{"compound": "MnZn2Te3", "space_group": "Cm, monoclinic", "system": "Cl incorporated on the Te sublattice (next to 2 Mn and 2 Zn), on 1 of 18 sublattice sites", "method": "PBE0", "calculated widest gap near the Fermi level [eV]": 2.083, "calculated gap between filled and empty levels [eV]": 0.934, "net spin moment of the cell [μB]": 1, "largest spin moment on one atom [μB]": 4.492}
{"compound": "SnPtSe4", "system": "neutral missing Sn atom in a sheet, -2% in-plane biaxial strain, 36-atom supercell", "method": "hybrid DFT (HSE06)", "calculated widest gap near the Fermi level [eV]": 0.525, "calculated gap between filled and empty levels [eV]": 0.525}
{"compound": "BiSbSe2Te", "system": "neutral missing Se atom (next to 2 Bi and 1 Sb) in a sheet, 20-atom simulation cell", "method": "HSE06@PBE", "calculated widest gap near the Fermi level [eV]": 0.645, "calculated gap between filled and empty levels [eV]": 0.645}
{"compound": "AlCl3", "system": "Si incorporated on the Al sublattice in a sheet, on 1 of 8 sublattice sites", "method": "HSE03", "calculated widest gap near the Fermi level [eV]": 3.061, "calculated gap between filled and empty levels [eV]": 1.036, "net spin moment of the cell [μB]": 1, "largest spin moment on one atom [μB]": 0.317}
{"compound": "Ga6P5As", "space_group": "Cm, monoclinic", "method": "DFT (LDA)", "calculated widest gap near the Fermi level [eV]": 0.552, "calculated gap between filled and empty levels [eV]": 0.552}
{"compound": "MgZnW2O8", "space_group": "P2, monoclinic", "system": "Mo incorporated on the W sublattice (site 2 of 2), on 1 of 4 sublattice sites", "method": "HSE06@PBE", "calculated widest gap near the Fermi level [eV]": 4.625, "calculated gap between filled and empty levels [eV]": 4.625}
{"compound": "AgCd2CCl", "space_group": "Pm, monoclinic", "system": "Ni incorporated on the Ag sublattice, on 1 of 6 sublattice sites", "method": "vdW-DF2", "remark": "doubtful", "calculated widest gap near the Fermi level [eV]": 0.340}
{"compound": "2H-SiC", "system": "Ga incorporated on the Si sublattice, on 1 of 18 sublattice sites", "method": "GFN1-xTB (tight binding)", "calculated widest gap near the Fermi level [eV]": 2.690, "calculated gap between filled and empty levels [eV]": 0.000, "lab value": "undoped SiC (2H, P63mc): band gap 3.2 eV"}
{"compound": "HfZrN2O", "space_group": "Cm, monoclinic", "method": "DFT (r2SCAN)", "calculated widest gap near the Fermi level [eV]": 2.187, "calculated gap between filled and empty levels [eV]": 2.187}
{"compound": "Li4NF", "space_group": "I41/a, tetragonal", "system": "neutral F self-interstitial, 24-atom simulation cell", "method": "DFT (PBEsol)", "calculated widest gap near the Fermi level [eV]": 2.223, "calculated gap between filled and empty levels [eV]": 0.000}
{"compound": "SnSSe", "space_group": "P3m1, trigonal", "method": "hybrid DFT (HSE06)", "calculated widest gap near the Fermi level [eV]": 1.261, "calculated gap between filled and empty levels [eV]": 1.261, "lab value": "SnSSe (alloy, P-3m1): band gap 1.59 eV (nanostructure, diffuse reflectance)"}
{"compound": "Fe2Se3O9", "space_group": "P63/m, hexagonal", "system": "neutral antisite Fe on the Se sublattice, 28-atom simulation cell", "method": "hybrid DFT (HSE06)", "remark": "not the ground state", "calculated widest gap near the Fermi level [eV]": 2.604, "calculated gap between filled and empty levels [eV]": 2.604, "net spin moment of the cell [μB]": 22, "largest spin moment on one atom [μB]": 4.228}
{"compound": "B1 NaH", "system": "Li incorporated on the Na sublattice, on 1 of 16 sublattice sites", "method": "HSE06@PBE", "calculated widest gap near the Fermi level [eV]": 4.720, "calculated gap between filled and empty levels [eV]": 4.720}
{"compound": "Sc2Ti2O7", "space_group": "C2/m, monoclinic", "method": "r2SCAN0", "calculated widest gap near the Fermi level [eV]": 6.463, "calculated gap between filled and empty levels [eV]": 6.463}
{"compound": "PbBi2Sb2Te7", "space_group": "P3m1", "system": "Cd substituting for Sb (site 2 of 2), 1 in 6", "method": "PBE+D3", "calculated widest gap near the Fermi level [eV]": 0.331, "calculated gap between filled and empty levels [eV]": 0.000}
{"compound": "MgFe2SnO6", "space_group": "R3, rhombohedral", "system": "Bi incorporated on the Mg sublattice, on 1 of 4 sublattice sites", "method": "DFT (PBEsol)", "calculated widest gap near the Fermi level [eV]": 0.549, "calculated gap between filled and empty levels [eV]": 0.000}
{"compound": "LiBC", "space_group": "P63/mmc, hexagonal", "method": "PBE0@PBE", "calculated widest gap near the Fermi level [eV]": 2.341, "calculated gap between filled and empty levels [eV]": 2.341}
{"compound": "Sc3PO7", "space_group": "R3m, rhombohedral", "system": "F incorporated on the O sublattice (4-fold site), 14.3% F-doped", "method": "r2SCANh", "calculated widest gap near the Fermi level [eV]": 4.480, "calculated gap between filled and empty levels [eV]": 0.997, "net spin moment of the cell [μB]": 1, "largest spin moment on one atom [μB]": 0.240}
{"compound": "AlGaN2", "space_group": "P3m1, trigonal", "system": "neutral antisite Ga on the Al sublattice (site 1 of 2), 32-atom simulation cell", "method": "HSE06@PBE", "calculated widest gap near the Fermi level [eV]": 4.064, "calculated gap between filled and empty levels [eV]": 4.064}
{"compound": "Au2SnS3", "space_group": "Cc, monoclinic", "system": "neutral missing Au atom (site 2 of 2), 36-atom simulation cell", "method": "hybrid DFT (HSE06)", "calculated widest gap near the Fermi level [eV]": 1.484, "calculated gap between filled and empty levels [eV]": 0.716, "net spin moment of the cell [μB]": 1, "largest spin moment on one atom [μB]": 0.265}
{"compound": "SiGe", "space_group": "Pmma, orthorhombic", "method": "PBE0", "calculated widest gap near the Fermi level [eV]": 1.611, "calculated gap between filled and empty levels [eV]": 1.611, "lab value": "Si0.5Ge0.5 (alloy, amorphous): optical gap 1.43 eV (film, hydrogenated a-Si,Ge:H, about 50 at.% Ge, magnetron sputtered, Tauc plot)"}
{"compound": "CSiO4", "space_group": "I41md, tetragonal", "system": "As incorporated on the O sublattice (1-fold site), on 1 of 16 sublattice sites", "method": "DFT (r2SCAN)", "calculated widest gap near the Fermi level [eV]": 1.858, "calculated gap between filled and empty levels [eV]": 0.044}
{"compound": "parascandolaite (KMgF3)", "method": "LAK", "calculated widest gap near the Fermi level [eV]": 8.274, "calculated gap between filled and empty levels [eV]": 8.274}
{"compound": "CdZn5O6", "space_group": "P3m1, trigonal", "system": "neutral missing O atom (site 5 of 6), 36-atom simulation cell", "method": "PBE0@PBE", "remark": "doubtful", "calculated widest gap near the Fermi level [eV]": 1.329}
{"compound": "Al6Se5S", "space_group": "Cm, monoclinic", "system": "neutral missing Se atom (site 1 of 5), 36-atom simulation cell", "method": "DFT (LDA)", "calculated widest gap near the Fermi level [eV]": 0.794, "calculated gap between filled and empty levels [eV]": 0.794}
{"compound": "cubic perovskite BaZrO3", "method": "DFT (r2SCAN)", "calculated widest gap near the Fermi level [eV]": 3.705, "calculated gap between filled and empty levels [eV]": 3.705, "lab value": "band gap 5.0 eV (perovskite, powder, optical spectroscopy)"}
{"compound": "AlBAs2", "space_group": "P-4m2", "method": "HSEsol", "calculated widest gap near the Fermi level [eV]": 1.301, "calculated gap between filled and empty levels [eV]": 1.301}
{"compound": "Sc2GaAlO6", "space_group": "Cm", "system": "N substituting for O (next to 1 Al, 1 Ga and 2 Sc), 1 in 24", "method": "DFT (PBEsol)", "calculated widest gap near the Fermi level [eV]": 2.083, "calculated gap between filled and empty levels [eV]": 0.508}
{"compound": "Li2TaNbO6", "space_group": "R3, rhombohedral", "system": "neutral antisite Ta on the Nb sublattice, 40-atom simulation cell", "method": "DFT (PBEsol)", "calculated widest gap near the Fermi level [eV]": 3.537, "calculated gap between filled and empty levels [eV]": 3.537}
{"compound": "InAlP2", "space_group": "P-4m2, tetragonal", "method": "HSE06@PBE", "calculated widest gap near the Fermi level [eV]": 2.259, "calculated gap between filled and empty levels [eV]": 2.259, "lab value": "In0.5Al0.5P (zincblende random alloy, F-43m): smallest direct gap 2.6 eV (film, low-temperature optical absorption)"}
{"compound": "MgZn3O4", "space_group": "P3m1, trigonal", "system": "neutral missing Mg atom, 32-atom simulation cell", "method": "PBE0", "remark": "doubtful: the moment doesn't fit the electron count, so bands are partly filled on this k-mesh", "calculated widest gap near the Fermi level [eV]": 1.996, "calculated gap between filled and empty levels [eV]": 0.000, "net spin moment of the cell [μB]": 1, "largest spin moment on one atom [μB]": 0.361, "lab value": "Mg0.25Zn0.75O (alloy, wurtzite, P63mc): band gap 3.8 eV (film, 300 K, optical absorption)"}
{"compound": "Ga2Al2SiO8", "space_group": "Cm, monoclinic", "system": "Ge incorporated on the Al sublattice (6-fold site), on 1 of 4 sublattice sites", "method": "DFT (PBE)", "calculated widest gap near the Fermi level [eV]": 2.219, "calculated gap between filled and empty levels [eV]": 0.000}